When 1T-Se₂Sn in P-3m1 (ε_[11-20] = +0.75%, uniaxial) is calculated with HSE06, the theoretical bandgap energy is 0.8 eV. Measurements on Se2Sn (P-3m1) find a band gap of 1.0 eV (n-type).
We ran optB88-vdW on MoSi₄W in Cmme (biaxially strained by +1% in the (010) plane) and found that its theoretical bandgap energy is 0.0 eV.
We ran LAK on CdMg₃O₄ in Pm-3m and found that its theoretical bandgap energy is 2.1 eV.
When Si5GeN8 in Pm is calculated with PBE, the theoretical bandgap energy is 3.9 eV.
When anti-K2NiF4-type Bi₂Ca₄O (ε_[001] = +1.5%, uniaxial) is calculated with PBE0@PBE, the theoretical bandgap energy is 2.3 eV.
When Ge₂SeSn₂Te₃ in Pm (ε_[100] = -2.25%, uniaxial) is calculated with PBE (remark: doubtful: the gap is so narrow that the bands may be crossed or inverted), the theoretical bandgap energy is 0.1 eV.
We ran optB88-vdW on PbSiGe2 in P3m1 and found that its theoretical bandgap energy is 0.0 eV.
When ErGa₃ in Pm-3m (pressure: 15 GPa) is calculated with PBE, the theoretical bandgap energy is 0.0 eV.
When cubic BaO₃Ti is calculated with SCAN, the theoretical bandgap energy is 2.1 eV. In the lab, it shows a band gap of 3.41 eV (thermal gap from high-temperature equilibrium conductivity (above 600 C), conductivity minimum vs PO2).
We ran GW (G0W0 from LDA) on INa in Fm-3m and found that its theoretical bandgap energy is 5.6 eV. In the lab, INa (Fm-3m) shows a band gap of 5.8 eV.
We ran PBEsol on HfO₄Zr in R-3m and found that its theoretical bandgap energy is 3.3 eV.
When Ge₃Sn₂ in R-3m (biaxially strained by -0.8% in the (0001) plane) is calculated with PBE, the theoretical bandgap energy is 0.0 eV.
We ran revPBE+D3(BJ) on GaAl3N4 in P3m1 (+1.5% biaxial strain in the (0001) plane) and found that its theoretical bandgap energy is 3.3 eV. Experiment gives GaAl3N4 (alloy, P63mc) a band gap of 5.2 eV (film, doped, 295 K, photoluminescence).
We ran r²SCAN+D4 on zinc-blende CdSe in F-43m and found that its theoretical bandgap energy is 1.1 eV. When it is measured, the band gap is 1.7 eV (sphalerite, 300 K, direct).
We ran PBE+D3(BJ) on Hf₃S₁₀V₂ in P-3m1 and found that its theoretical bandgap energy is 0.0 eV.
We ran GW (G0W0 from PBE) on HfPtS₄ in P2/m and found that its theoretical bandgap energy is 1.4 eV.